Calculated properties

With PBEsol against the same mixture, we obtain for rhombohedral KAsF6 (compare: mixture) an energy above the competing phase assemblage at the GGA-PBEsol level of -224 meV/atom. With r2SCAN, we obtain for SrSiOS2 (space group Cm, no. 8) a total magnetic moment per atom of 0.00 μB per atom. In the lab, CuFeO2 (delafossite, rhombohedral, R-3m) shows a saturation moment per atom of 1.25 μB (powder, in a saturating field, 8 K, pulsed-field magnetization). In the lab, CuFeO2 (R-3m) shows an ordered moment of 4.4 μB (for Fe, by neutron diffraction). Calculations on CuFeO2 (space group Pna2_1, no. 33) with r2SCAN yield a highest magnetic moment on any atom of 3.47 μ_B, a saturation magnetisation μ_0M_s of 0.00 T and an energy by which FM order is favored over the best competing order of -282 meV per magnetic atom. With r2SCAN, we obtain for EuYBrF4 (space group I4/mmm, no. 139) (remark: the magnetic order is undecided) a highest magnetic moment on any atom of 6.77 μ_B, a saturation magnetisation μ_0M_s of 0.63 T and an energy by which FM order is favored over the best competing order of 0.0 meV per magnetic atom.